Calculated properties

When Ag₂Mg₂TeO₆ (space group C2/m) is calculated with r²SCAN+rVV10, the atomic volume is 13.6 Å3/atom.
We ran DFT (r2SCAN) on RuB (space group P-6m2) and found that its E_form is -0.36 eV/atom.
When BiScTeO₆ (space group P-31c) is calculated with r²SCAN+rVV10, the phononic thermal conductivity κph parallel to the crystallographic a axis at 300 K from the BTE at the r2SCAN level is 4.35 W m-1 K-1, the κph(300 K) parallel to b from the Peierls–Boltzmann equation at the r²SCAN level is 4.35 W m-1 K-1, the c-axis phonon thermal conductivity κph at T = 300 K (Boltzmann transport equation, r²SCAN meta-GGA) is 3.93 W m-1 K-1, the thermal-conductivity-weighted median phonon mean free path at 300 K from r2SCAN BTE calculations is 18.5 nm, the Tr(κL)/3 of the isotopically pure material at 300 K (BTE, r2SCAN functional) is 4.22 W m-1 K-1 and the 4ph scattering rate Γ_4ph normalised by the total rate for heat-carrying modes at 300 K (BTE with r2SCAN force constants) is 7.1 %.
When Ti₅Ir₃ (space group P4/mmm) is calculated with DFT (r2SCAN), the atomic volume is 15.2 Å3/atom.
When Ca₃Hf₂O₇ (space group Cmc2₁) is calculated with DFT (r2SCAN), the LTC in the direction of easiest heat flow at 300 K from the phonon Boltzmann equation at the r2SCAN level is 4.20 W m-1 K-1.
We ran DFT (r2SCAN) on HoNi₂B (space group Pnma) and found that its lowest principal value of ρe-ph at 300 K from the r2SCAN functional is 82.67 μΩ·cm, its ratio of the largest to the smallest principal resistivity calculated with r2SCAN is 1.86, its phonon-limited electrical resistivity at 77 K from the Ziman formula is 16.63 μΩ·cm, its temperature coefficient of the phonon-limited resistivity at 300 K in r2SCAN is 0.374 % per K, its electron transport lifetime τtr at 300 K (Drude model, r2SCAN) is 5.0 fs and its r2SCAN plasma frequency is 3.03 eV.
We ran r²SCANh on HoAgS2 (space group P43212) (remark: 4f levels left out) and found that its calculated smallest direct gap is 2.60 eV and its calculated band gap with SOC is 2.59 eV.
When Sr2Sc2O5 (space group Pbam) is calculated with DFT (r2SCAN), the net magnetic moment μ is 0.00 μB/atom.
We ran Boltzmann equation in r²SCAN on Th₂N₂S (space group P-3m1) and found that its ratio of coherence conductivity κc to total lattice thermal conductivity κL at 300 K (BTE with the r2SCAN functional) is 0.00 %, its r2SCAN Boltzmann-transport lattice thermal conductivity anisotropy (highest/lowest direction) at 300 K is 1.93, its r2SCAN BTE phonon thermal conductivity κph in the direction of poorest heat conduction at 300 K is 10.51 W m-1 K-1, its mean fractional phonon linewidth ⟨Γ/ω⟩ at T = 300 K from r²SCAN is 0.8 % and its r2SCAN direction-averaged lattice thermal conductivity κL at 300 K is 17.02 W m-1 K-1.
When Ge₈Se₇S (space group P-1) is calculated with r²SCAN+rVV10, the phononic thermal conductivity κph parallel to the crystallographic a axis at 300 K from the BTE at the r2SCAN level is 5.72 W m-1 K-1, the κph(300 K) parallel to b from the Peierls–Boltzmann equation at the r²SCAN level is 5.67 W m-1 K-1, the c-axis phonon thermal conductivity κph at T = 300 K (Boltzmann transport equation, r²SCAN meta-GGA) is 2.01 W m-1 K-1, the thermal-conductivity-weighted median phonon mean free path at 300 K from r2SCAN BTE calculations is 35.7 nm, the Tr(κL)/3 of the isotopically pure material at 300 K (BTE, r2SCAN functional) is 3.86 W m-1 K-1 and the 4ph scattering rate Γ_4ph normalised by the total rate for heat-carrying modes at 300 K (BTE with r2SCAN force constants) is 9.0 %.
We ran a fit to the RPA's screening (on r²SCAN's bands) on MgGa₂SnN₄ (space group I-42m) and found that its screening wave vector is 1.37 Å⁻¹.
We ran DFT (r2SCAN) on Li₈GeO₆ (space group P6₃cm) and found that its LTC in the direction of easiest heat flow at 300 K from the phonon Boltzmann equation at the r2SCAN level is 7.63 W m-1 K-1.
When the (100) facet of silinaite (NaLiSi₂O₅·2H₂O) is calculated with DFT (r2SCAN) (remark: may be polar), the surface energy per unit area is 2.59 J m⁻².
We ran DFT (r2SCAN) on CaPtIn (space group Pnma) and found that its atomic volume is 22.4 Å3/atom. In experiments on it, the volume is 22.16 Å³/atom (diffraction).
We ran Boltzmann equation in PET-OMat, on a structure that the potential relaxed and DFT didn't on MgMn2(PO4)2 (space group P-1) (temperature: 300) (remark: without scattering by spins) and found that its bb component of the lattice thermal conductivity tensor at 300 K (BTE with MLIP force constants) is 3.77 W m-1 K-1 and its c-axis lattice thermal conductivity at 300 K from the Boltzmann transport equation with a machine-learned potential is 2.89 W m-1 K-1.
We ran r²SCAN+rVV10 on the HgIn₆Te₄(010) surface (space group P-1) and found that its surface energy per unit area is 0.39 J m⁻².